formula, system, method, calculated band gap [eV], measured
(001)-oriented B1 CsCl surface, 13.8 Å thin film, WC, 4.90, bulk CsCl (Pm-3m): band gap 8.3 eV